{"compound": "corundum-type indium oxide", "method": "DFT-PBE", "volume per atom [Å³ per atom]": 13.2, "expt.": "volume 12.61 Å³/atom (diffraction)"}
{"compound": "LiMg6GaO8", "space_group": "P4/mmm", "system": "neutral V_O center (next to 6 Mg), 32-atom simulation cell", "method": "HSE06@PBE", "remark": "doubtful", "theoretical largest energy gap near the Fermi level [eV]": 1.707}
{"compound": "CaCu5", "space_group": "P6/mmm", "method": "revPBE", "remark": "doubtful: it includes the strain energy of another functional's geometry", "ΔEf [eV/atom]": -0.09}
{"compound": "AlCu", "space_group": "R-3m", "system": "(10-10) surface, 5.6 Å thick", "method": "DFT-PBE", "remark": "doubtful: it includes the strain energy of another functional's geometry", "surface energy σ [J m-2]": 1.05}